Calculations on K2LaIO6 (P-31c) with DD-r²SCANH with spin-orbit coupling yield a DD-r²SCANH direct–fundamental gap difference E_g,dir − E_g of 0.00 eV. With r2SCAN, we obtain for BeMgSiO₄ (I4̄, tetragonal) a density of 2.92 g/cm³, an E_hull (compound itself excluded from the hull) of 54 meV atom⁻¹ and an energy of cohesion of 6.07 eV/atom. With r2SCAN, we obtain for Mn₂SiB₂ (P6₃/mmc, hexagonal) a maximum on-site magnetic moment of 1.70 Bohr magnetons, a saturation magnetic polarisation J_s of 0.00 T, a modulus of the electron spin polarization P(E_F) of 0.0 % and a lowest energy among non-FM spin configurations, referenced to FM of -77 meV per magnetic atom. With a learned potential, which relaxed it where DFT didn't, we obtain for VPbKO₄ (P1̄, triclinic) a MLIP-relaxed volume of 16.45 A^3/atom, a MLFF formation energy at the MLFF-optimized geometry of -2.094 eV/atom and an E_hull (ML potential only, no DFT relaxation) of 19 meV atom⁻¹. With r2SCAN, we obtain for UCuO₄ (P2₁/c, monoclinic) a calculated energy band gap of 1.33 eV. Measurements on SnBa2O4 (I4/mmm) find a volume of 16.17 Å³/atom (diffraction). Calculations on Ruddlesden-Popper SnBa₂O₄ (I4/mmm, tetragonal) with PBE yield an atomic volume of 16.9 A^3/atom. Calculations on ZrCr₂Te₄ (C2/m, monoclinic) with PBE yield a magnetization M of 1.02 μB/atom. With r2SCAN, we obtain for LaCo3 (P63/mmc) a density of 7.23 g/cm³, an energy of cohesion of 4.56 eV/atom and an electronic DOS g(E_F) of 0.75 per eV per atom. Calculations on Na2CuFeO4 (C2/m) with r²SCAN+U yield a lowest energy among non-FM spin configurations, referenced to FM of -2 meV per magnetic atom. With r2SCAN, we obtain for Au₂NpGe₂ (C2/m, monoclinic) a G of 24.5 GPa and an elastic modulus of 68 GPa. Measurements on VF3 (R-3c) find a formation enthalpy of -3.3606 eV/atom (298.15 K). With r²SCAN+U+rVV10, we obtain for VF3 (Pnma) a formation enthalpy of -3.19 eV/atom. With r2SCAN, we obtain for Al₅Pt₆Y₃ (Immm, orthorhombic) an atomic volume of 18.0 A^3/atom. With PBE+U, we obtain for FeCo₃Cs₃O₈ (P4̄, tetragonal) a maximum on-site magnetic moment of 3.45 Bohr magnetons, a saturation magnetic polarisation J_s of 0.08 T and a lowest energy among non-FM spin configurations, referenced to FM of -442 meV per magnetic atom. Calculations on ZnBaH₄ (F4̄3m, cubic) with r2SCAN yield a formation enthalpy of -0.37 eV/atom. With r2SCAN, we obtain for Ni3SnP6 (P2/m) a magnetization M of 0.00 μB/atom. Calculations on NiBa₂TeO₆ (R3̄m, rhombohedral) with r2SCAN yield a magnetization M of 0.00 μB/atom. Experimentally, Y2Al3Si2 (C2/m) has a volume of 19.11 Å³/atom (293 K, diffraction). With PBE, we obtain for Y2Al3Si2 (C2/m) an atomic volume of 19.2 A^3/atom. Calculations on SrCaSi2N4 (Pc) with r2SCAN yield a density of 3.78 g/cm³, an E_hull (compound itself excluded from the hull) of 15 meV atom⁻¹ and an energy of cohesion of 5.44 eV/atom. With PBEsol, we obtain for Ni₃CoH (Pm3̄m, cubic) an atomic volume of 8.8 A^3/atom. With r²SCAN+rVV10, we obtain for KNi2Se2 (I4/mmm) a magnetization M of 0.46 μB/atom. With PBE, we obtain for MnCaP₂ (I4̄2d, tetragonal) an atomic volume of 20.8 A^3/atom. Calculations on V₂UO₆ (P3̄1m, trigonal) with r²SCAN+U yield a volume expansion upon H insertion of 5.2 %, an average binding energy of interstitial H of 1.01 eV/atom, a moles of H atoms taken up per mole of host formula units of 1, a ΔE vs. competing phases (H-filled host) of 24 meV atom⁻¹ and an avg. E_bind of H inserted into the host of 1.01 eV. With r2SCAN, we obtain for Ca₃N₂ (P3̄m1, trigonal) an atomic volume of 17.1 A^3/atom. With PBE, we obtain for BeCo₂Zr (R3̄m, rhombohedral) (non-spin-polarized) an atomic volume of 13.3 A^3/atom. Calculations on K2BeSnTe4 (I-42m) with r²SCAN+rVV10 yield an atomic volume of 31.6 A^3/atom. Calculations on NaGeO₅P (Pna2₁, orthorhombic) with DD-r²SCANH with spin-orbit coupling yield a DD-r²SCANH direct–fundamental gap difference E_g,dir − E_g of 0.00 eV. With r2SCAN, we obtain for CrAlHgS₄ (Imma, orthorhombic) a maximum on-site magnetic moment of 2.77 Bohr magnetons, a saturation magnetic polarisation J_s of 0.00 T and a lowest energy among non-FM spin configurations, referenced to FM of -8 meV per magnetic atom. Calculations on GeCl2 (Fdd2) with rev-vdW-DF2 yield a density of 2.93 g/cm³ and an E_hull (compound itself excluded from the hull) of 28 meV atom⁻¹. When HfSiO4 (amorphous) is measured, the band gap is 6.0 eV. Calculations on HfSiO₄ (I4₁/amd, tetragonal) with DD-r²SCANH with spin-orbit coupling yield a calculated energy band gap of 8.62 eV. Calculations on CrVSiN4 (Imma) with r2SCAN yield a maximum on-site magnetic moment of 2.00 Bohr magnetons, a saturation magnetic polarisation J_s of 0.00 T, a modulus of the electron spin polarization P(E_F) of 0.0 % and a lowest energy among non-FM spin configurations, referenced to FM of -64 meV per magnetic atom. With r²SCAN+D4, we obtain for ordered Cd₀.₅Zn₀.₅O₂H₂ (P2₁, monoclinic) a formation enthalpy of -1.21 eV/atom. Measurements on BiRbF6 (R-3) find a volume of 16.93 Å³/atom (diffraction). Calculations on BiRbF₆ (Fm3̄m, cubic) with PBE0 yield an atomic volume of 27.9 A^3/atom.